Computed values

compound & symmetry & case & functional & remark & result & observed \\
\hline
HfTa6TeO20 & No. 115 & - & a calculation of effective masses (r2SCAN on HSE06's structure, without spin-orbit coupling) & or more & electron effective mass in the heaviest direction 50 m0; effective hole mass mh* along the direction of largest mass 50 m0 & - \\
alpha-germanium(II) telluride & - & - & HSE06 & - & calculated band gap 0.72 eV & optical gap = 0.5 eV \\
ScTiN2 & No. 166 & spin-orbit: if heavy & r²SCAN & - & ρph(300 K) along the best-conducting direction (r2SCAN, SOC-corrected where applicable) 14.61 μΩ cm; ρ_max/ρ_min over directions (r2SCAN, SOC-corrected where applicable) 1.07; electrical resistivity due to phonon scattering at 77 K in the Ziman approximation, using r2SCAN with any correction for spin-orbit interaction 0.74 μΩ cm; phonon-limited TCR at 300 K 0.489 % per K; Drude momentum relaxation time of electrons at 300 K in r2SCAN, with any spin-orbit coupling correction included 9.7 fs; bare plasma frequency from the r2SCAN functional, after any correction for spin-orbit effects 5.74 eV & - \\
Cs3GaSb2 & Immm & - & r²SCAN & - & magnetic moment 0.00 μB/atom & - \\
B4 magnesium monosulfide & - & - & r2SCAN+rVV10, from the elastic constants & - & vL (polycrystal) 6.51 km/s; transverse elastic wave velocity vt of the polycrystalline material 3.13 km/s; Debye temperature θD calculated from elastic constants 371 K & - \\
Sr3WO6 & P21/c & - & r2SCANh & - & calculated band gap 4.37 eV & - \\
molybdic anhydride-II & No. 11 & - & HSE06 & - & calculated smallest valence-to-conduction band separation at the same k-point 4.02 eV & MoO3 (orthorhombic alpha-MoO3, Pnma): smallest direct gap = 3.2 eV (nanostructure, diffuse reflectance spectroscopy) \\
Sc2MgB4N & No. 166 & - & r²SCAN & - & crystallographic density Dx 3.48 g/cc; decomposition energy (negative if stable) 67 meV atom⁻¹; E_coh per atom 5.82 eV/atom; density of states at the Fermi level 0.16 per eV per atom & - \\
Sr(VO)2(PO4)2 & No. 43 & - & r2SCAN+U & - & formation enthalpy -2.73 eV/atom & - \\
Ag2Sn2Te3 & No. 14 & (110) slab & r2SCAN+rVV10 & - & specific surface energy 0.36 J/m² & - \\
BeGa4S7 & No. 44 & - & r²SCAN & - & crystallographic density Dx 3.47 g/cc; decomposition energy (negative if stable) 30 meV atom⁻¹; E_coh per atom 3.85 eV/atom & - \\
HgZnTe2 & No. 33 & - & r2SCAN+rVV10 & - & modulus of elasticity in shear 18 GPa; Young modulus 48 GPa & - \\